DFT results

Bi3Sb in #160 | r2SCAN+rVV10, quasi-harmonic to first order | r²SCAN mean coefficient of linear thermal expansion (CLTE) between 300 and 1000 K 11.9 ×10⁻⁶ K⁻¹ | αV BT (300 K, r²SCAN) 1.12 MPa/K | Grüneisen γ (300 K, r²SCAN) 0.94 | αL (directional avg., 300 K, r2SCAN+vdW) 11.97 ×10⁻⁶ K⁻¹
chernovite (YAsO4) | r2SCAN, at 300 K with vibrations | phonon-corrected volume V at 300 K from the r2SCAN meta-GGA 13.20 Å^3/atom [experiment: volume = 12.40 Å³/atom (diffraction)]
V3Cr2B6 in #65 | r2SCAN | E_f -0.70 eV atom⁻¹
Y4Pd2InGe4 in #12, (311) slab | r2SCAN | E_vac − EF 3.88 eV
FeCo3Al2 in #164, (10-12) slab | r2SCAN | E_vac − EF 4.80 eV
Hf4CoGa in P4/mcc | PBEsol | crystal density 12.74 g/cm3 | energy above the lowest-energy combination of other phases 24 meV atom⁻¹ | density of states at the Fermi energy 1.34 per eV per atom
Zn2As2O7 in C2/c | r2SCAN | E_f -1.48 eV atom⁻¹
HfNbB4 in #71 | derived from Eliashberg theory (on r2SCAN's linear response, with PBEsol's spin-orbit correction) | thermodynamic critical field Hc at 0 K 6 mT
ordered Mg0.25Zn0.75O in #8 | perturbation theory (r2SCAN) | high-frequency dielectric constant ε∞ used in the AMSET calculation 3.8
ZnAlAsTe in #160 | HSE06+D3 | atomic volume 24.6 Å^3/atom
NaCd3O4 in Pm-3m | r2SCAN (remark: the magnetic order is undecided) | maximum local magnetic moment 0.16 μB | volume magnetization μ0M 0.08 T | abs(P(EF)) 29 % | energy gain of the FM state over the most stable alternative spin configuration 3 meV per magnetic atom
YIr2Ga2 in #129 | a learned potential, harmonic, on a structure that the potential relaxed and DFT didn't | lowest zone-center optical phonon frequency (MLIP, imaginary shown as negative) 31 cm⁻¹ | MLIP highest zone-center phonon frequency without the non-analytical correction 275 cm⁻¹ | phonon ω_min over cell-doubling q (ML potential, < 0 if imaginary) 15 cm⁻¹ | wavenumber of the largest imaginary mode from a machine-learned force field (written as negative, 0 if absent) 0 cm⁻¹ | phonon ω_max (MLIP) 282 cm⁻¹ | first moment of the normalised phonon DOS from a machine-learned potential 146 cm⁻¹